Simulation summary

Task: estimate the r2SCAN+rVV10 result for V6MnCo (Amm2).
Answer: mean atomic volume 12 Å³/atom

Task: estimate the HSE result for Ba2Pd6SiAs (R-3m).
Answer: bulk elastic modulus 89 GPa

Q: What does SCAN give for TaPd (Pm-3m)?
A: The mean atomic volume is 16 Å³/atom.

Task: estimate the rev-vdW-DF2 result for ZrNb2ReS8 (P3m1).
Answer: density of states N(E) averaged over approximately EF ± 0.4 eV 0.605 states/eV per atom

Q: What does HSE give for Sn3Pb3STe5 (Cm) (-1.6% biaxial strain in the (001) plane)?
A: The lattice parameter a is 23.30 Å, the b-axis lattice constant is 4.419 Å, the cell length c is 7.888 Å, the crystal density is 7.139 g/cm^3, the average distance from each atom to its closest neighbor is 2.988 Å and the min. Sn–1NN distance is 2.628 Å.

Q: What does rVV10 give for C14H4O12 (P-1)?
A: The ΔEf is -0.3 eV atom⁻¹.

Task: estimate the HSE result for ordered Al1.5Ga0.5Se3 (Cm) ((001) in-plane biaxial strain of +1.5%).
Answer: theoretical Eg 3.1 eV

Q: What does r²SCAN give for Cd2Ga2Sn3 (P1)?
A: The crystal density is 7.057 g/cm^3 and the average distance from each atom to its closest neighbor is 2.896 Å.

Task: estimate the r²SCAN result for CaFeAs2O6 (R3).
Answer: ΔEf -1.6 eV atom⁻¹

Task: estimate the LDA result for β-cristobalite SiO2 (I-42d).
Answer: CBM effective mass 0.64 m_0
Experimentally, SiO2 (amorphous) has an electron mass of 0.5 m_e (film, tunnelling effective mass, thermally grown thin oxide, Fowler-Nordheim tunnelling).

Task: estimate the HSE06+D3 result for Bi2Se3 (C2/m) (at p = 1 GPa).
Answer: lattice parameter a 14.74 Å, b-axis lattice constant 4.007 Å, cell length c 9.425 Å, crystal density 7.828 g/cm^3, average distance from each atom to its closest neighbor 2.719 Å and min. Bi–1NN distance 2.713 Å
As measured, Bi2Se3 (hexagonal, R-3m) at ambient pressure has a density of 7.5 g/cm³ (298 K).

Task: estimate the TM result for Fe2Co (P-3m1) ((0001) in-plane biaxial strain of -1.2%).
Answer: net magnetic moment μ 2.3 μB per atom

Task: estimate the r²SCAN result for RuFeCo4 (Pmmm) (with the lattice vectors of RuFeIr4).
Answer: theoretical Eg 0.0 eV

Q: What does WC+SOC give for MgCuSb (P63/mmc)?
A: The theoretical Eg is 0.0 eV.

Q: What does HSE give for WC-type VC?
A: The bulk elastic modulus is 305 GPa.

Q: What does rVV10 give for Se (R-3m) (at p = 8 GPa)?
A: The mean atomic volume is 22 Å³/atom.
Measurements on Se (P21/c) at ambient pressure find a volume of 30.28 Å³/atom (diffraction).

Q: What does r²SCAN give for Föppl-structure LiO ((10-10) in-plane biaxial strain of -4.5%)?
A: The CBM effective mass is 1.02 m_0.

Q: What does GGA-PBEsol give for RbInAs (C2/m)?
A: The CBM effective mass is 0.18 m_0.

Task: estimate the r²SCAN result for UPS (P4/nmm).
Answer: transverse acoustic velocity vT in polycrystalline form 2.733 km/s and Debye temperature from elastic constants 332.0 K
Measurements on it find a Debye temperature of 267 K (single crystal, calorimetric, low-temperature heat capacity).

Q: What does MS1 give for Pt2AuAl (P4/mmm)?
A: The density of states N(E) averaged over approximately EF ± 0.2 eV is 0.272 states/eV per atom.

Task: estimate the HSE result for TlNiAlF6 (P312) ((0001) in-plane biaxial strain of +2.4%).
Answer: maximum atom-resolved spin moment 1.804 Bohr magnetons, ΔE vs. the undeformed cell 5.435 meV/atom and average of the two in-plane principal stresses (tension taken as positive) 2.604 GPa

Q: What does HISS give for TaCoSe5 (Cmcm)?
A: The density of states N(E) averaged over approximately EF ± 0.4 eV is 0.316 states/eV per atom.

Q: What does HSE give for SrLaAgSTe2 (Cmcm)?
A: The theoretical Eg is 1.6 eV.

Q: What does vdW-DF2 give for Ga3Al5N7As (P3m1)?
A: The mean atomic volume is 14 Å³/atom.

Q: What does HSE give for Ba4Rh2AgAuN2 (I4/mmm)?
A: The theoretical Eg is 0.0 eV.

Task: estimate the GGA-PBEsol result for NaCaAs (F-43m) (with the lattice vectors of NaCaP).
Answer: CBM effective mass 0.60 m_0

Q: What does LDA give for ZnAl4As4S (R3m)?
A: The CBM effective mass is 0.16 m_0.

Task: estimate the r²SCAN result for ordered In0.5Al0.5Te (I-42d).
Answer: orientationally averaged effective hole mass (harmonic average) 0.530 m_0

Q: What does GGA-PBEsol give for In4Co (Ibam)?
A: The lowest zone-center optical phonon frequency (negative if imaginary) is 47.19 cm⁻¹.

Task: estimate the GGA-PBEsol result for Mn3Ni2 (P4/mmm) (remark: doubtful).
Answer: mean atomic volume 12 Å³/atom

Task: estimate the PET-OMat-S (machine-learned potential) result for CoAl3 (P63/mmc) (+2.25% uniaxial strain along [0001]).
Answer: ΔE vs. the undeformed cell 4.704 meV/atom and uniaxial normal stress (compression negative) 4.625 GPa

Q: What does r²SCAN give for ordered Sr3Si0.75Ge0.25O (Pm)?
A: The lattice parameter a is 7.134 Å, the b-axis lattice constant is 10.11 Å, the cell length c is 7.156 Å, the crystal density is 4.093 g/cm^3, the average distance from each atom to its closest neighbor is 2.689 Å and the conventional unit cell angle β is 90.00 degrees.